Computed values

At the HSE03 level, MgSe₂ [No. 12] shows a calculated smallest direct gap of 0.298 eV.
At the HSE06 level, CaSr₂O₃ [No. 164] ((0001) in-plane biaxial strain of -1%) shows a calculated smallest direct gap of 5.029 eV.
According to r2SCAN+rVV10, CdPbS₂ [No. 156] has a calculated smallest direct gap of 1.862 eV.
At the HSE06 level, AgIn2PSe2 [I-4m2] (-0.5% biaxial strain in the (001) plane) shows a calculated smallest direct gap of 0.868 eV, an energy relative to the unstrained cell of 0.276 meV/atom and a mean in-plane stress, positive in tension of -0.320 GPa.
At the GW (G₀W₀@r2SCAN) level, Pb3SnSe2Te2 [R3m] shows a calculated smallest direct gap of 0.568 eV.
According to HSE06, HgCaI₂ [No. 166] ((112̄0) in-plane biaxial strain of +1.5%) has a calculated smallest direct gap of 4.160 eV.
At the TPSS level, CaTlCsBrI₃ [No. 44] shows a calculated smallest direct gap of 3.575 eV.
According to TASK, ZnMgO₂ [No. 129] ((001) in-plane biaxial strain of -2%) has a calculated smallest direct gap of 4.862 eV. When ZnMgO2 (alloy, P63mc) is measured, the band gap is 4.5 eV (film).